Compound & Space group & Case & Functional & Remark & Result & lab value \\
\hline
ZrSiC$_{2}$ & P3m1 & under biaxial strain of +1.6% in the (0001) plane & r2SCAN+D3(BJ)-ATM & - & electron effective mass m* 0.78 m_0 & - \\
HfNiGe & F-43m & at the lattice parameters of HfNiSn & LAK & - & theoretical lowest direct bandgap 1.519 eV & - \\
quartz-type GeO$_{2}$ & - & - & DFT-PBE & - & bulk modulus 37 GPa & bulk modulus = 39.1 GPa (α-quartz) \\
Zn$_{2}$HfSnO$_{6}$ & R3 & at a pressure of 16 GPa & DFT-PBEsol & - & electron effective mass m* 0.32 m_0 & - \\
TiN & Fm-3m & at the lattice parameters of InN & DFT-r2SCAN & - & DOS near E$_{F}$ (about ±0.2 eV) 0.641 states/eV per atom; avg. Fermi velocity v$_{F}$ 5.105 10⁵ m/s; Hill-averaged shear modulus G$_{H}$ 60.20 GPa; modulus of elasticity (Hill average) 136.9 GPa; c$_{11}$ 87.42 GPa; c$_{12}$ 50.70 GPa & unstrained TiN (NaCl type, Fm-3m): Young's modulus = 390 GPa; unstrained TiN (cubic, Fm-3m): shear modulus = 192 GPa \\
HfS$_{2}$ & - & free-standing 2D crystal & DFT (LDA) & - & mean 2D Young's modulus 83.61 N/m & - \\
TaS$_{2}$ & - & free-standing 2D crystal, under an in-plane biaxial strain of +0.75% & PET-OMat-S (machine-learned potential) & - & E$_{strained}$ − E$_{unstrained}$ 1.294 meV/atom; mean in-plane 2D stress (positive = tensile) 0.822 N/m & - \\
Pb$_{3}$Cd$_{3}$STe$_{5}$ & Pmmm & - & SevenNet-0 (machine-learned potential) & - & mean atomic volume 30.8 Å^3/atom & - \\
SnCdO$_{2}$ & P4mm & at the lattice parameters of SnZnO$_{2}$ & HSE06@PBE & - & theoretical lowest direct bandgap 1.539 eV & - \\
AlB$_{3}$N$_{4}$ & C2/m & - & PBE+D3(BJ) & - & E$_{form}$ -0.93 eV/atom & - \\
InAl2As3 & P3m1 & - & DFT-HSE06 & - & theoretical lowest direct bandgap 1.688 eV & - \\
rocksalt SnTe & Fm-3m & under biaxial strain of +1.5% in the (001) plane & DFT-r2SCAN & - & mean atomic volume 33.3 Å^3/atom & unstrained SnTe (Fm-3m): volume = 31.55 Å³/atom (diffraction) \\
alpha-NaVO$_{2}$ & - & under biaxial strain of +3% in the (001) plane & DFT-PBEsol & not the ground state & largest atomic spin magnetic moment 1.831 μB; E$_{strained}$ − E$_{unstrained}$ 14.00 meV/atom; average in-plane stress (tensile positive) 7.121 GPa & unstrained NaVO2 (C2/m): ordered moment = 0.98 μB (powder, for V) \\
TeBr$_{2}$ & P4$_{2}$/mnm & at a pressure of 2 GPa & r2SCAN+D3(BJ) & - & volume change -13.89 % & - \\
ordered WSe$_{1.5}$Te$_{0.5}$ & - & free-standing 2D crystal, uniaxial ΔL/L$_{0}$ = +3% along the in-plane direction orthogonal to a shortest lattice vector & HSE06@PBE & - & theoretical band-gap energy 1.92 eV & - \\
half-Heusler HfNiSi & - & under biaxial strain of -3% in the (001) plane & GW (G₀W₀@PBE) & - & theoretical band-gap energy 1.23 eV & - \\